Computed values

We ran GGA-PBE on a substitutional phosphorus impurity at the nitrogen site in WC-type niobium(III) nitride (under -0.5% of biaxial strain in the (0001) plane, 1 in 27) and found that its density of states within about 0.4 eV of the Fermi level is 0.128 states/eV per atom.
We ran r2SCAN+D3(BJ) on a 2D form of W2SSe3 in C2/m, #12 (2 layers) and found that its electron affinity is 3.92 eV.
When Ga2PSb (11-20) in P3m1, #156 (8.1 Å film) is calculated with GGA-PBE, the ionization energy is 4.82 eV.
When a 2D form of 1T-hafnium(IV) selenide in P-3m1, #164 (1 layer) is calculated with DFT-LDA, the formation energy is -1.27 eV/atom.
We ran GGA-PBE on the (001) surface of FeB-type TiSi in Pnma (7.5 Å film) and found that its mean distance to the nearest neighbour is 2.461 Å, its distance between the film's outermost nuclei is 6.624 Å and its shortest distance between two atoms is 2.371 Å.
When a 2D form of Ga2TeSe in P3m1, #156 (1 layer) is calculated with PBEsol+D3(BJ) (remark: doubtful), the ionization energy is 5.30 eV.
When Si2GeO6 in C222, #21 is calculated with GGA-PBEsol, the mean distance from Ge to its 4 nearest neighbours is 1.731 Å.
When a substitutional boron impurity at the carbon site (site 1 of 3) in moissanite-6H (carborundum) (4.17% B) is calculated with GFN1-xTB (tight binding), the calculated widest gap near the Fermi level is 1.679 eV and the calculated gap between filled and empty levels is 0.000 eV. Experimentally, undoped SiC (6H, P63mc) has a band gap of 3.02 eV (indirect).
When the (0001) surface of Rh3Si2 in P-3m1 (20.2 Å film) is calculated with revPBE, the work function is 4.37 eV.
We ran HSEsol on PbSnSe2 (11-20) in R-3m, #166 (8.5 Å film) and found that its ionization energy is 4.91 eV.
We ran PW91 on a neutral Ge vacancy (site 2 of 3) in SiGe3 in P-6m2 (32-atom cell) and found that its calculated gap between filled and empty levels is 0.000 eV.
We ran HSE06@PBE on LaBiS3 in P3m1, #156 and found that its calculated band gap is 2.29 eV.
We ran GLLB-SC on Sn4S5Se3 in Pm, #6 and found that its calculated band gap is 1.54 eV. When SnS1.25Se0.75 (alloy, P-3m1) is measured, the optical gap is 1.71 eV (300 K, piezoreflectance).
We ran HSE06@PBE on cubic perovskite caesium lead bromide and found that its calculated band gap is 2.16 eV.
We ran AM05 on a neutral As-on-Al antisite (site 4 of 4) in Ga2Al4PAs5 in Cm (36-atom cell, from the pure elements) (remark: doubtful: it includes the strain energy of another functional's geometry) and found that its formation energy is 2.14 eV.
We ran DFT-LDA on SnSi3 (11-20) in P3m1, #156 (4.0 Å film, hydrogen-capped) and found that its ionization energy is 5.58 eV.
When spinel MgGa2O4 in Fd-3m is calculated with SevenNet-l3i5 (machine-learned potential), the formation energy is -2.13 eV/atom.
We ran GGA-PBEsol on the (110) surface of AlN in F-43m (6.2 Å film) and found that its mean distance to the nearest neighbour is 1.824 Å, its distance between the film's outermost nuclei is 4.625 Å and its shortest distance between two atoms is 1.788 Å.
When K3RbF2Cl2 in Pm, #6 is calculated with PET-MAD-S 1.6 (machine-learned potential), the volume is 27.9 Å³/atom.
When a substitutional phosphorus impurity at the carbon site (site 3 of 3) in Hf2Ti4C3N3 in P1, #1 (1 in 6) is calculated with r²SCAN, the density of states within about 0.4 eV of the Fermi level is 0.326 states/eV per atom.
When Ga5As4Sb in R3m, #160 is calculated with GGA-PBE, the formation energy is -0.29 eV/atom.
When HfZrS4 in C2/m, #12 is calculated with GLLB-SC, the calculated smallest direct gap is 1.689 eV.
We ran GGA-PBE on MgCd4Se5 in R3m, #160 and found that its mean electron effective mass is 0.08 m_e.
We ran PBE+rVV10L on the (110) facet of molybdenum (Mo) in Im-3m, #229 (17.9 Å film) and found that its density of states within about 0.2 eV of the Fermi level is 0.780 states/eV per atom.
We ran GGA-PBEsol on ZrTiSi2 in Pmc21, #26 and found that its density of states within about 0.2 eV of the Fermi level is 0.294 states/eV per atom.
When trirutile zinc antimonate (001) (18.7 Å film) is calculated with GGA-PBEsol, the calculated smallest direct gap is 0.687 eV. As measured, ZnSb2O6 (P42/mnm) has an optical gap of 3.38 eV (the weak onset of a forbidden direct transition, at an unstated temperature, from a Tauc plot, on a single crystal).
We ran GGA-PBEsol on the (001) surface of B20 MnSi in P213 (4.5 Å film) and found that its mean distance to the nearest neighbour is 2.335 Å, its distance between the film's outermost nuclei is 3.000 Å and its shortest distance between two atoms is 2.305 Å.
We ran GGA-PBE on Li2ClBr (11-20) in P3m1, #156 (4.0 Å film) and found that its electron affinity is 1.92 eV.
When a neutral vacant cobalt site (site 1 of 2) in LiCo2 in P63/mmc, #194 (36-atom cell) is calculated with r²SCAN, the density of states within about 0.4 eV of the Fermi level is 0.620 states/eV per atom, the spin polarisation near the Fermi level is -60.65 %, the net spin moment of the cell is 38.88 μB and the largest spin moment on one atom is 2.050 μB.
We ran GGA-PBE on a substitutional bismuth impurity at the ruthenium site in marcasite-type ruthenium ditelluride (1 in 8) and found that its substitution energy is 2.85 eV.
When SnSiO4 in C2221 is calculated with GGA-PBE, the calculated band gap is 2.97 eV.
When the (001) facet of hafnium titanate (HfTiO4) in C2/m, #12 (6.5 Å film) is calculated with GGA-PBE, the electron affinity is 4.70 eV.